Simulation summary

Q: What does r2SCAN-L give for EuGe2-type SrGe2?
A: The V/N is 25.4 A^3/atom.
When it is measured, the volume is 25.11 Å³/atom (diffraction).

Q: What does HSEsol give for NaV2O4 [C2/c]?
A: The net magnetic moment μ is 0.43 μB per atom.

Q: What does SCAN give for AlNaGe [P4/nmm]?
A: The length of lattice vector a is 4.140 Å and the lattice constant c is 7.308 Å.
Experiment gives it a = 4.163, c = 7.415 Å (anti-PbFCl type, tetragonal, XRD).

Q: What does vdW-DF3-opt2 give for SnMn3 [P6_3/mmc]?
A: The spin moment of manganese is 2.37 Bohr magnetons.
Experiment gives it an ordered moment of 2.54 μB (single crystal, for Mn, single-crystal neutron diffraction at 300 K).

Q: What does DD-RSH-CAM with spin-orbit coupling give for In2Ag2GeSe6 [Cc] (r2SCAN+rVV10 optimized structure)?
A: The calculated smallest direct band-gap energy Eg,dir is 1.70 eV.
Experiment gives it an optical gap of 1.55 eV (single crystal, 300 K, at fixed absorption level 300 cm-1, optical transmission).

Q: What does PBE0 give for chalcopyrite GaCuSe2?
A: The C33 is 93.9 GPa, the C44 is 43.1 GPa and the C66 is 42.8 GPa.

Task: estimate the revTPSS result for bcc V.
Answer: K0 198 GPa
Experimentally, it has a bulk modulus of 151 GPa (polycrystal, 295 K, ultrasonic interferometry).

Q: What does LDA give for hydrophilite (CaCl2)?
A: The length of lattice vector a is 6.025 Å, the b lattice parameter is 6.306 Å and the lattice constant c is 4.047 Å.
Experiment gives it a = 6.24, c = 4.2 Å (on the paper's own axes).

Q: What does r2SCAN+rVV10 give for Al2Be3Si6O18 [P6/mcc]?
A: The K0 is 188 GPa.
In experiments on it, the bulk modulus is 176 GPa (beryl, single crystal, 298 K, adiabatic).

Q: What does B3LYP give for elpasolite BiAgCs2Cl6 (r2SCAN+rVV10 optimized structure)?
A: The calculated bandgap is 3.10 eV.
Experiment gives it a band gap of 2.77 eV (double perovskite).

Q: What does r2SCANh give for TmPt2 [Fd-3m]?
A: The V/N is 18.0 A^3/atom.
In experiments on it, the volume is 17.97 Å³/atom (diffraction).

Task: estimate the r2SCAN+rVV10 result for Heusler Co2MnSi [Fm-3m].
Answer: E_f -0.51 eV/atom
In the lab, it shows a formation enthalpy of -169.6 kJ/mol, or -0.4394 eV/atom (powder, 298 K, high-temperature direct synthesis calorimetry).

Task: estimate the LAK result for AgPdI3O9 [P-1].
Answer: length of lattice vector a 7.497 Å, b lattice parameter 8.063 Å, lattice constant c 8.748 Å, interaxial angle alpha 63.43 deg, interaxial angle β 76.66 deg and interaxial angle gamma 82.60 deg

Q: What does vdW-DF2 give for TiAu2 [I4/mmm]?
A: The spin moment of titanium is 0.66 Bohr magnetons.

Q: What does PBE0 give for NiGd [Cmcm]?
A: The net magnetic moment μ is 3.71 μB per atom.
Measurements on it find a saturation moment per atom of 3.7 μB (bulk magnetization).

Q: What does revTPSS give for CsCl-type AlSc?
A: The length of lattice vector a is 3.354 Å.
Experiment gives it a = 3.388 Å.

Q: What does rev-vdW-DF2 give for H4B2O4 [P2_1/c]?
A: The E_f is -1.40 eV/atom.
In the lab, H4B2O4 (phase not stated) shows a formation enthalpy of -335.6 kcal/mol (single crystal, 298 K, reaction calorimetry).

Q: What does QSGW with the vertex give for tetragonal YLiF4 (at the r²SCAN equilibrium geometry)?
A: The calculated smallest direct band-gap energy Eg,dir is 14.24 eV.
Experimentally, it has an optical gap of 10.7 eV (single crystal, reflection spectra).

Task: estimate the BLYP result for FeB-type HfSi [Pnma].
Answer: V/N 17.8 A^3/atom
Measurements on HfSi (Pnma) find a volume of 16.97 Å³/atom (diffraction).

Task: estimate the HSE06 result for ferberite (FeWO4) [P2/c] (on the r2SCAN+U structure).
Answer: calculated bandgap 2.21 eV

Task: estimate the vdW-DF2 result for A15 V3Ge [Pm-3n].
Answer: K0 160 GPa
When it is measured, the bulk modulus is 176.7 GPa (A15, 4 K, adiabatic).

Q: What does HSE06+D3 give for K4Si23 clathrate?
A: The E_f is -0.04 eV/atom.

Task: estimate the vdW-DF2 result for Sc2Co [I4/mcm].
Answer: V/N 19.3 A^3/atom
Measurements on it find a volume of 19.04 Å³/atom (diffraction).

Q: What does GLLB-SC give for BiSeI [Pnma] (r2SCAN+rVV10 optimized structure)?
A: The calculated bandgap is 2.73 eV.
When it is measured, the optical gap is 1.32 eV (light polarised E perpendicular to c).